Task: estimate the AM05 result for the Ta-Ru compound TaRu (space group P4/nmm) (on the lattice of VRu).
Answer: DOS within ~0.2 eV of EF 0.620 states/eV per atom and avg. Fermi velocity vF 4.602 10⁵ m/s

Q: What does r²SCAN give for the barium calcium iridium germanide BaCaIr2Ge6 (space group Amm2) (at 9 GPa)?
A: The largest Ca–ligand distance in the first coordination shell is 3.434 angstrom and the ΔV/V is -7.624 %.

Task: estimate the LDA result for Al5N4As (space group Imm2) (remark: doubtful: it includes the strain energy of another functional's geometry).
Answer: formation energy per atom -1.42 eV per atom

Measurements on unstrained W (Pm-3n) find a volume of 16.42 Å³/atom (diffraction).
Task: estimate the HSEsol+SOC result for W (space group Pm-3n) (-0.5% uniaxial strain along [110]).
Answer: volume per atom 15.8 A^3/atom

Task: estimate the r²SCAN result for the titanium tungsten vanadium carbide TiWVC3 (space group P3m1).
Answer: volume per atom 9.8 A^3/atom

Task: estimate the HSE06 result for CsIK2O (space group P4/mmm).
Answer: calculated smallest direct gap 1.626 eV

Q: What does r²SCAN give for Al2GeMgN4 (space group I-42m) (remark: doubtful)?
A: The direction-averaged hole mass mh (harmonic mean) is 0.744 mₑ.

Task: estimate the rigid-ion Morse (force field) result for Mg3Zn2O5 (space group C2/m) (+1.5% biaxial strain in the (010) plane) (remark: without LO-TO splitting).
Answer: maximum zone-center phonon frequency (no LO-TO splitting) 645 1/cm

Task: estimate the SG4 result for As5In4Sb (space group Imm2).
Answer: DOS within ~0.2 eV of EF 0.188 states/eV per atom

Task: estimate the rVV10 result for Tl3TeBr (space group C2/m) (on the lattice of Tl3TeCl) (remark: without LO-TO splitting).
Answer: maximum zone-center phonon frequency (no LO-TO splitting) 107 1/cm

Task: estimate the PBEsol result for Cu2S4SiSr (space group I-42m) (+2.4% biaxial strain in the (001) plane).
Answer: volume per atom 19.2 A^3/atom

Task: estimate the r2SCAN+D3(BJ) result for HfS2Se2Te2Zr2 (space group Cm).
Answer: formation energy per atom -1.48 eV per atom

Q: What does HSE06 give for the titanium niobium tantalum nitride Ti2NbTa3N6 (space group R3)?
A: The DOS within ~0.4 eV of EF is 0.293 states/eV per atom.

Task: estimate the PBEsol result for O8Si3Sn (space group P3).
Answer: volume per atom 17.5 A^3/atom

Measurements on PbPt3 (Pm-3m) find a volume of 16.71 Å³/atom (diffraction).
Task: estimate the LDA result for L12 PbPt3.
Answer: volume per atom 16.4 A^3/atom

Task: estimate the r²SCAN result for Cd3HgSe3Te (space group P3m1).
Answer: formation energy per atom -0.59 eV per atom

Q: What does r²SCAN give for Cu2In2Pd2TiZr (space group P-4m2)?
A: The formation energy per atom is -0.47 eV per atom.

Q: What does r²SCAN give for the magnesium lanthanum rhodium germanide MgLaRhGe2 (space group I-4m2)?
A: The phonon contribution to the basal-plane electrical resistivity at room temperature is 25.46 μΩ·cm, the phonon resistivity ρph parallel to c at room temperature is 32.02 μΩ·cm, the dimensionless electron–phonon coupling λel-ph is 0.252 and the electron mean free path at room temperature is 8.738 nm.

Q: What does HSE06 give for the Ti-Pt-Zn compound TiPtZn (space group P4/nmm) (remark: without LO-TO splitting)?
A: The maximum zone-center phonon frequency (no LO-TO splitting) is 286 1/cm.

Q: What does r2SCAN+D3(BJ)-ATM give for Ca2O3S3ScW (space group P1)?
A: The formation energy per atom is -2.32 eV per atom.

Q: What does MACE-MPA-0 (machine-learned potential) give for the tantalum titanium nitride TaTiN (space group P31m) (remark: without LO-TO splitting)?
A: The maximum zone-center phonon frequency (no LO-TO splitting) is 519 1/cm.

Measurements on BaSi2 (Pnma) find a bulk modulus of 27.94 GPa (powder, high-pressure X-ray diffraction).
Q: What does r²SCAN give for trigonal BaSi2 (space group P-3m1) (at 0.5 GPa)?
A: The B0 is 57 GPa.

Q: What does r2SCAN+D3(BJ) give for Pt2S2Se4Ti (space group C2/m)?
A: The volume per atom is 21.0 A^3/atom.

Task: estimate the HSE06 result for NiSn4 (space group I4/mmm) (-2.4% biaxial strain in the (001) plane).
Answer: DOS within ~0.2 eV of EF 0.366 states/eV per atom and average in-plane stress (tensile positive) -4.598 GPa